BaPd2Zn (space group R-3m) | SevenNet-l3i5 (machine-learned potential) | elastic constant C44 9.57 GPa | polycrystalline Poisson's ratio ν (Hill average) 0.331 | polycrystalline longitudinal sound velocity 3.143 km/s | transverse sound velocity vt of the polycrystalline aggregate 1.581 km/s | Debye temperature from elastic wave velocities 181.9 K
GaS (space group R3m) | rev-vdW-DF2 | V/N 21.7 Å³/atom; vs experiment: GaS (P63/mmc): volume 21.57 Å³/atom (diffraction)
Sr2ZnSi (space group Amm2) | PBEsol | K0 35 GPa
Pt2AgB (space group R3m) | PET-OMat-S (machine-learned potential) | lowest Γ-point phonon frequency excluding acoustic modes (imaginary reported as negative) 67.36 cm^-1
CaMg2ZnBi2N6 (space group P1) | PBEsol | theoretical band gap 0.23 eV
Hf2TiSnSe8 (space group C2/m) | HSE06+D3(BJ) | V/N 23.2 Å³/atom
Rh5Ir (space group P4/mmm) | PBEsol | ρ0 × λ (∥ c) 4.044 10⁻¹⁶ Ω m²
PtAg2CuAl4 (space group P3m1) | SevenNet-0 (machine-learned potential) | V/N 16.2 Å³/atom
AgHS (space group Aem2), (100) in-plane biaxial strain of +0.75% | HSE06+D3 | theoretical smallest direct gap 3.621 eV | ΔE vs. the undeformed cell 0.104 meV atom⁻¹ | mean in-plane stress (negative in compression) 0.140 GPa
Ag2ZnSe4 (space group I41/a) | r2SCAN | V/N 21.9 Å³/atom
cubic BaFeO3 (space group Pm-3m) | HISS | lowest Γ-point phonon frequency excluding acoustic modes (imaginary reported as negative) 174.9 cm^-1
HfGa7 (space group Fm-3m) | rev-vdW-DF2 | V/N 18.2 Å³/atom
Ta2N (space group P63/mmc) | PET-OMat-S (machine-learned potential) | V/N 13.7 Å³/atom
MgCd3S3Se (space group Cm) | r2SCAN+D3(BJ) | hole eff. mass (directional harmonic avg.) 0.472 m_e
TaIrRhAl (space group R3m) | r2SCAN | formation energy from the elements -0.74 eV per atom
InN (space group P-6m2) | LDA | average DOS within approximately ±0.2 eV of the Fermi level 0.216 states/eV per atom | average Fermi velocity 3.934 10⁵ m/s
CdAlSbSe (space group R3m), -3% biaxial strain in the (0001) plane | optB88-vdW | ΔE vs. the undeformed cell 16.39 meV atom⁻¹ | mean in-plane stress (negative in compression) -3.035 GPa
YGaSe3 (space group P3m1) | MACE-MPA-0+D3(BJ) (machine-learned potential) | K0 30 GPa
LaLu3Ag4O4 (space group I4mm) | PBEsol (remark: doubtful: the cell and its end members may not have kept one structure) | ΔE_mix vs. P4/nmm LaAgO and P4/nmm LuAgO 9.026 meV atom⁻¹
BeHgS2 (space group Pmc21) | r2SCAN | effective mass of electrons 0.21 m_e
SrTaP2O8 (space group C2/m), +2% (001) biaxial strain, out-of-plane dimension fixed | WC | average DOS within approximately ±0.4 eV of the Fermi level 0.397 states/eV per atom
La5Si (space group Cmmm) | PBEsol | theoretical band gap 0.00 eV
PtNiAl2 (space group P4/mmm) | r2SCAN | in-plane ρλ product 8.266 10⁻¹⁶ Ω m² | ρ0 × λ (∥ c) 8.677 10⁻¹⁶ Ω m² | energy relative to the Fm-3m phase 22.91 meV atom⁻¹
Ir10NiPt (space group I4/mmm) | r2SCAN | density ρ 21.45 g/cm³ | average distance from each atom to its closest neighbor 2.695 Å | cell parameter a 3.837 Å | unit-cell parameter c 22.88 Å | average nearest-neighbor distance around Pt (CN = 12) 2.705 Å | average nearest-neighbor distance around Ni (CN = 12) 2.705 Å